Simulation summary

When Ru2GeGa (#123) is calculated with DFT (r2SCAN), the calculated density is 10.59 g/cm3, the avg. NN distance r_NN is 2.588 angstrom, the lattice parameter along the a axis is 2.998 angstrom, the length of lattice vector c is 6.011 angstrom and the mean bond length between the Ga site and its 14 nearest neighbours is 2.783 angstrom. We ran PET-OMat-S (machine-learned potential) on TiNbCuAl5 (#123) and found that its min. optical phonon freq. at Γ (imag. as negative) is 47.93 cm^-1. When Na2CuPS4 (#121) is calculated with WC, the calculated minimum direct energy gap is 1.450 eV. We ran DFT (r2SCAN) on LaTeO (#139) and found that its calculated density is 6.121 g/cm3, its avg. NN distance r_NN is 2.526 angstrom, its lattice parameter along the a axis is 4.235 angstrom, its length of lattice vector c is 17.09 angstrom and its avg. 1NN shell distance (Te site) is 2.730 angstrom. We ran DFT (r2SCAN) on RbAuTeSe2 (#15) and found that its hole effective mass m_h* harmonically averaged over directions is 0.709 mₑ and its highest Gamma-point phonon wavenumber of the calculated cell is 229.1 cm^-1. When Cs2PbBr4 (C2/m) is calculated with r2SCAN+rVV10 (remark: doubtful), the hole effective mass m_h* harmonically averaged over directions is 1.745 mₑ. We ran BEEF-vdW on Ta3NbS8 (#166) (at the lattice parameters of Ta3NbSe8) and found that its density of electronic states g(E) within roughly 0.4 eV on either side of the Fermi level is 0.569 states/eV per atom. We ran HISS+SOC on Cs2Li3At5 (#12) (biaxially strained by +2.4% in the (100) plane) and found that its calculated minimum direct energy gap is 3.107 eV. We ran rVV10 on Zr3S2Se2Te2 (#156) and found that its min. optical phonon freq. at Γ (imag. as negative) is 19.30 cm^-1. When Zr2NbRh (#123) is calculated with DFT (PBEsol) (remark: doubtful: the cell is unstable against strain in DFT), the single-crystal elastic constant C11 is 172.7 GPa, the single-crystal elastic constant C12 is 188.7 GPa, the single-crystal elastic constant C13 is 113.2 GPa, the single-crystal elastic constant C33 is 207.8 GPa and the single-crystal elastic constant C44 is 62.31 GPa. We ran GLLB-SC on Si2CGe (#122) (biaxially strained by -0.75% in the (001) plane) and found that its calculated minimum direct energy gap is 1.174 eV. When B2 PdCu (biaxially strained by -1% in the (111) plane) is calculated with DFT (r2SCAN), the min. optical phonon freq. at Γ (imag. as negative) is 208.6 cm^-1. We ran AM05 on Ta3NbCr8 (#115) and found that its density of electronic states g(E) within roughly 0.4 eV on either side of the Fermi level is 1.078 states/eV per atom. When beta-NiMn is calculated with LAK, the calculated band gap is 0.0 eV. Measurements on NiMn (L1_0, P4/mmm) find a band gap of 0 eV (a metal, no gap). We ran vdW-DF3-opt1 on rocksalt AlAs and found that its volume is 18 Å³/atom. In the lab, AlAs (F-43m) shows a volume of 22.67 Å³/atom (diffraction). We ran DFT-LDA on Ta2Mo3VC3 (#156) and found that its volume is 12 Å³/atom. When BaB2PbO6 (R-3) is calculated with DD-r2SCANH, the calculated band gap is 4.9 eV. We ran revM11 on BN (#216) (applied [110]–[001] shear of +4.5%) and found that its calculated minimum direct energy gap is 15.16 eV. Measurements on BN (hexagonal (h-BN), P63/mmc) find a smallest direct gap of 6.4 eV (film, 300 K, photocurrent spectroscopy). We ran MS2 on LaMg2Zn2 (#139) (at the lattice parameters of SrMg2Zn2) and found that its density of electronic states g(E) within roughly 0.2 eV on either side of the Fermi level is 0.866 states/eV per atom. When ScZrMn4 (#216) is calculated with DFT-LDA, the density of electronic states g(E) within roughly 0.2 eV on either side of the Fermi level is 1.398 states/eV per atom, the electron spin polarization in an energy window around E_F is 27.66 % and the maximum atom-resolved spin moment is 0.381 μ_B. We ran hybrid DFT (HSE06) on Sr2AgO2I (#166) and found that its calculated minimum direct energy gap is 3.855 eV. When ZnIn2SnO6 (#148) is calculated with DD-RSH-CAM, the calculated band gap is 4.1 eV. When Mg2GaPN4 (#31) is calculated with r2SCAN+D3(BJ), the formation enthalpy is -1.0 eV atom⁻¹. We ran WC on MgTi5 (#187) and found that its formation enthalpy is 0.1 eV atom⁻¹.